First-principles data

Al3PAs2 (space group P3m1); revPBE+D3(BJ) (remark: without LO-TO splitting); ω_max(Γ): 449 cm^-1
HfGeSi2O8 (space group Pmmm), at 5 GPa; r2SCAN meta-GGA; V/N: 9 Å3/atom
CuI (copper(I) iodide) (space group P3m1), +1% biaxial strain in the (0001) plane; r²SCAN+D3(BJ); orientationally averaged effective hole mass (harmonic average): 0.737 m0; total energy per atom referenced to zero strain: 1.090 meV per atom; mean biaxial stress (tension positive): 0.755 GPa; vs experimental value: unstrained CuI (γ, F-43m): hole mass = 1.4 m_e
ZnSe (zinc selenide) (space group P63mc), on the lattice of ZnS; DFT-LDA; theoretical minimum direct band gap: 1.962 eV; vs experimental value: unstrained ZnSe (wurtzite, P63mc): band gap = 2.8 eV (300 K, direct)
wurtzite indium phosphide, -2% biaxial strain in the (0001) plane; WC; V/N: 25 Å3/atom; vs experimental value: unstrained InP (F-43m): volume = 25.41 Å³/atom (diffraction)
L12-ordered CuAu3, +1% uniaxial strain along [001]; GGA-PBEsol; average Fermi velocity: 8.230 10⁵ m/s; total energy per atom referenced to zero strain: 0.222 meV per atom; longitudinal stress in uniaxial tension (+) or compression (−): 0.623 GPa
TiZr2C3 (space group Immm); MACE-MPA-0 (machine-learned potential); V/N: 12 Å3/atom
tetragonal lead titanate, +0.8% uniaxial strain along [110]; GW (G0W0 from LDA); theoretical band gap: 3.2 eV
CdHgSeTe (space group Pmm2), -3% biaxial strain in the (001) plane; GGA-PBE; first-shell Te bond distance (max.): 2.832 Å; strain perpendicular to the (001) plane: 4.011 %
RuCo (space group P3m1); MACE-MPA-0 (machine-learned potential); V/N: 13 Å3/atom
Ge4Si3C (space group Cm), -1.2% biaxial strain in the (001) plane; GFN1-xTB (tight binding); V/N: 20 Å3/atom
LaAlGe (lanthanum aluminum germanide) (space group I41md); GGA-PBE; unit-cell edge length a: 4.374 Å; unit cell dimension c: 14.89 Å; volumetric mass density: 5.562 g/cm³; mean nearest-neighbour distance: 2.757 Å; smallest first-neighbour distance of aluminum: 2.483 Å; first-shell Al bond distance (max.): 2.514 Å; vs experimental value: a = 4.339, c = 14.821 Å (tetragonal, ordered alpha-ThSi2 derivative, single crystal, 300 K, powder XRD)
Hf5NbN6 (space group P-3m1), -0.5% biaxial strain in the (0001) plane; GGA-PBEsol; electronic DOS in a window of about ±0.4 eV centered on the Fermi energy: 0.316 states/eV per atom
CoSi (cobalt monosilicide) (space group P63/mmc); DFT-LDA (remark: doubtful: it includes the strain energy of another functional's geometry); ΔE relative to P213: 267.5 meV per atom
MoNbS4 (space group R3m), +1.6% uniaxial strain along [1-100], other dimensions held; PBE+D3(BJ); mean nearest-neighbour distance: 2.433 Å; smallest first-neighbour distance of sulfur: 2.415 Å; first-shell S bond distance (max.): 2.462 Å
SnSi3C4 (space group P-43m), +0.8% uniaxial strain along [111]; GGA-PBEsol; theoretical minimum direct band gap: 1.769 eV
L12 Pt3Ti, -2.4% biaxial strain in the (001) plane; MACE-MPA-0 (machine-learned potential); total energy per atom referenced to zero strain: 22.66 meV per atom; mean biaxial stress (tension positive): -10.40 GPa
HgBa2B2O6 (space group R-3m), at 12 GPa; GGA-PBE; ΔV/V0: -11.99 %
orthorhombic lanthanum dititanate (space group Cmc21), +1% biaxial strain in the (001) plane; GGA-PBEsol; average electron effective mass: 1.31 m0
Nb2Ta2S5Te3 (space group Cm); PBE+D3(BJ); volumetric mass density: 7.128 g/cm³; mean nearest-neighbour distance: 2.539 Å; unit-cell edge length a: 26.16 Å; cell parameter along the b axis: 3.350 Å; unit cell dimension c: 5.936 Å; conventional unit-cell parameter β: 102.4 °
Mg3SSe2 (space group Imm2); GGA-PBEsol; bulk modulus B: 51 GPa
NbCoS4, freestanding sheet; GGA-PBE; unit-cell edge length a: 3.358 Å; cell parameter along the b axis: 5.385 Å; mean nearest-neighbour distance: 2.331 Å; separation of the outermost nuclei along the surface normal: 3.074 Å
CuInTe2 (copper indium telluride) (space group C2/m); GGA-PBE (remark: without LO-TO splitting); ω_max(Γ): 150 cm^-1
TaCoP (space group Pnma); GGA-PBE; V/N: 13 Å3/atom
In4CuAg3 (space group Pmm2), +0.75% biaxial strain in the (001) plane; GGA-PBE; electronic DOS in a window of about ±0.2 eV centered on the Fermi energy: 0.377 states/eV per atom
Zn4NaAs3 (space group P4/mmm); PET-OMAD-S (machine-learned potential); V/N: 20 Å3/atom; vs experimental value: Zn4NaAs3 (R-3m): volume = 20.61 Å³/atom (200 K, diffraction)
Zr2HfBa3O9 (space group P4/mmm); SevenNet-l3i5 (machine-learned potential); frequency of the lowest Γ-point optical mode (negative values denote imaginary frequencies): 62.79 cm^-1
NbScPS2 (space group R3m); PBE+D3(BJ); enthalpy of formation: -1.3 eV per atom
ZnTe (zinc telluride) (space group R3m); GGA-PBEsol; V/N: 28 Å3/atom; vs experimental value: ZnTe (F-43m): volume = 28.08 Å³/atom (diffraction)
CoVSi (space group F-43m); vdW-DF2; theoretical band gap: 0.6 eV
cubic cesium tin bromide (space group Pm-3m); GW (G0W0 from PBE); theoretical minimum direct band gap: 1.288 eV
In2ClBr (space group R-3m); GGA-PBEsol; frequency of the lowest Γ-point optical mode (negative values denote imaginary frequencies): 43.02 cm^-1